Ag₂GeS₃ [Cc, no. 9], (001) biaxial strain, ε = -3% by r²SCAN -> mean atomic volume 21.5 A^3/atom; vs lab value: unstrained Ag2GeS3 (Cmc21): volume = 22.06 Å³/atom (diffraction)